DFT results

Formula	Symmetry	System	measured	Theory	Remark	Result
magnesium metagermanate ilmenite	-	uniaxial strain ∥ [1-100]: -1.5%	unstrained MgGeO3 (R-3): volume = 9.67 Å³/atom (diffraction)	PET-OMAD-S (machine-learned potential)	-	cell volume per atom 9.7 Å³ per atom
AgTiSnS4	Imma	-	-	r²SCAN	-	lattice parameter along the a axis 7.261 Å; lattice constant b 7.644 Å; c-axis length 10.76 Å; density 4.480 g/cc; average nearest-neighbor distance 2.483 Å; distance from silver to the closest atom in its first coordination shell 2.488 Å
ScRh4In3	Pmmm	+1.5% uniaxial strain along [010]	-	r²SCAN	-	cell volume per atom 16.6 Å³ per atom
PtCuGaAl	F-43m	-	-	HSEsol+SOC	without LO-TO splitting	maximum zone-center phonon frequency (no LO-TO splitting) 267 cm⁻¹
monoclinic Sc2PdSi2	C2/m, No. 12	uniaxial strain ∥ [001]: +1.2%	-	HSE	-	calculated band gap 0.00 eV
orthorhombic AuSbS2	Pnma, No. 62	under an applied pressure of 3 GPa	-	HSE	-	photon energy at which the absorption coefficient reaches 10 μm⁻¹ 2.215 eV; spectral reflectance at 589 nm 38.08 %; refractive index at 589 nm 4.209; k at 589 nm 0.236; refractive index at 193 nm 2.040; k at 193 nm 1.821
cubic CdScRhPt	F-43m, No. 216	-	-	LAK	-	formation enthalpy -0.81 eV/atom
Sn2PtS3Se3	P3m1	-	-	r2SCAN+rVV10	-	conduction-band effective mass 0.44 mₑ